Q: What does MACE-MPA-0 (machine-learned potential) give for a neutral vacancy on the N sublattice (next to 1 In and 5 Sc) in InScN2 (P4/nmm, tetragonal) (vs. pure elements, 32 atoms/cell)?
A: The formation energy is 3.23 eV.

As measured, ZnMgO2 (alloy, P63mc) has a band gap of 4.5 eV (film).
Q: What does DFT-PBEsol give for a (11-20) slab of ZnMgO2 (P3m1, trigonal) (slab thickness = 6.5 Å)?
A: The calculated Eg is 2.22 eV.